Calculations on orthorhombic Mg2VO3 [Immm] with PBEsol yield a calculated band gap of 1.10 eV.

Calculations on trigonal Ir3Si2 [P-3m1] ((0001) plane strained biaxially by -1%) with HSE12s yield a calculated band gap of 0.00 eV.

With GW (G₀W₀@PBE), we obtain for Cs3Cl2Br [P-6m2] (-0.8% uniaxial strain along [0001]) a calculated band gap of 6.93 eV.

With HSE06+D3(BJ), we obtain for Na2La2SbCl5 [I4/mmm] a calculated band gap of 0.48 eV.

Calculations on tetragonal NbTe4 [P4/mcc] (uniaxial strain ∥ [001]: +2.25%, transverse dimensions constant) with HSE06 yield a calculated band gap of 0.00 eV. When unstrained NbTe4 (P4/mcc) is measured, the band gap is 0 eV (metallic, no gap).

With optB88-vdW, we obtain for monoclinic benzene (C6H6) [P21/c] ((001) plane strained biaxially by +1.5%) a calculated band gap of 4.34 eV.

With MS-B86bl, we obtain for cubic Nb3Se [Pm-3n] a calculated band gap of 0.00 eV.

Calculations on Pd8AgAu [P2/m] with vdW-DF3-opt1 yield a calculated band gap of 0.00 eV.

With HSEsol, we obtain for C15 CaNi2 [Fd-3m] a calculated band gap of 0.00 eV. Measurements on it find a band gap of 0 eV (a metal, no gap).

Calculations on hexagonal WSSe [P-6m2] ((0001) plane strained biaxially by -0.5%) with GW (G₀W₀@PBE) yield a calculated band gap of 1.29 eV. As measured, WSSe (P3m1) has an optical gap of 1.84 eV (film, 1 layer, photoluminescence band centre).

With r2SCAN, we obtain for FeCo5Ga6 [Immm] a calculated band gap of 0.00 eV.

Calculations on rhombohedral MgCoSn2O6 [R3] with PBEsol (remark: doubtful: the gap is so narrow that the bands may be crossed or inverted) yield a calculated band gap of 0.03 eV.

With HSE06, we obtain for cubic perovskite PbHfO3 a calculated band gap of 3.55 eV. Measurements on PbHfO3 (perovskite, Pbam) find a band gap of 3.4 eV (optical measurement).

Calculations on monoclinic Y3Hg4Al2 [C2/m] with HSE06 yield a calculated band gap of 0.00 eV.

Calculations on cubic ordered Ta0.75Nb0.25Co2Ga [Pm-3m] (alternating spin-up and spin-down (111) planes) with r2SCAN yield a calculated band gap of 0.00 eV.

Calculations on rhombohedral MnCr2GeS6 [R3] (100% unlike-species pairs, R3 ordering) with PBEsol+DMFT yield a calculated band gap of 0.51 eV.